Calculated properties

Hf1 O3 Pb1 (R3m), (0001) plane strained biaxially by +1% by PET-OMat-S (machine-learned potential) => mean atomic volume 15 Å³ per atom [observed: unstrained Hf1 O3 Pb1 (Pbam): volume = 14.12 Å³/atom (diffraction)]
ordered Ge0.25Si0.75O2 (C2), (001) plane strained biaxially by +2% by SevenNet-l3i5 (machine-learned potential) => strain-induced change in total energy 2.010 meV atom⁻¹, average in-plane stress (tensile positive) 1.013 GPa
ordered Hf0.5Zr0.5O2 (P-4m2), under biaxial strain of +1.5% in the (001) plane, other dimensions fixed by DFT (PBEsol) => strain-induced change in total energy 8.721 meV atom⁻¹, average in-plane stress (tensile positive) 8.728 GPa
Ca1 Se2 Sn1 (R-3m) by MACE-MPA-0 (machine-learned potential) => minimum optical phonon frequency ω_min at the Γ point (imaginary modes negative) 48.45 cm-1
Co1 Cu5 Ni4 (P-6m2), (0001) plane strained biaxially by -3% by PET-OMat-S (machine-learned potential) => strain-induced change in total energy 27.40 meV atom⁻¹, average in-plane stress (tensile positive) -13.82 GPa
rock-salt ZrN (Fm-3m) by DFT (r2SCAN) => elastic tensor component C44 124.3 GPa, Hill-averaged Poisson ratio 0.253, isotropic aggregate VP 8.086 km s⁻¹, shear sound speed (polycrystalline) 4.652 km s⁻¹, Debye temperature (elastic) 670.5 K [observed: C44 = 138 GPa (295 K, neutron scattering), Poisson's ratio = 0.26, Debye temperature = 515 K (calorimetric)]
Hf1 O6 Si1 Sn1 (P2), with the lattice vectors of SnGeSiO6 by DFT (PBE) => average nearest-neighbor distance ⟨dNN⟩ 1.734 Å, Hf-site bond length averaged over the 4 nearest neighbours 1.896 Å
Al2 N1 P1 (P3m1), (0001) plane strained biaxially by +1.5% by DFT (PBEsol) => mean atomic volume 15 Å³ per atom
ordered ZnS0.8Te0.2 (R3m) by DFT (PBE) (remark: doubtful: the gap is so narrow that the bands may be crossed or inverted) => calculated direct band gap 0.130 eV
Na2 S4 Si1 Sr1 (P-42c) by PET-MAD-S 1.6 (machine-learned potential) => E_f -1.4 eV/atom
ordered Cd0.2Mg0.8S0.6Se0.4 (R3m) by r2SCAN+D4 => directional harmonic mean hole mass ⟨1/mh*⟩⁻¹ 0.668 m₀
Ga1 Si1 Zn2 (Fm-3m), under 4 GPa pressure by DFT (r2SCAN) (remark: doubtful: the k-mesh, or the interpolation on it, may be too coarse) => mean density of states in a window of roughly ±0.2 eV centred on EF 0.404 states/eV per atom, average Fermi velocity 11.61 10⁵ m/s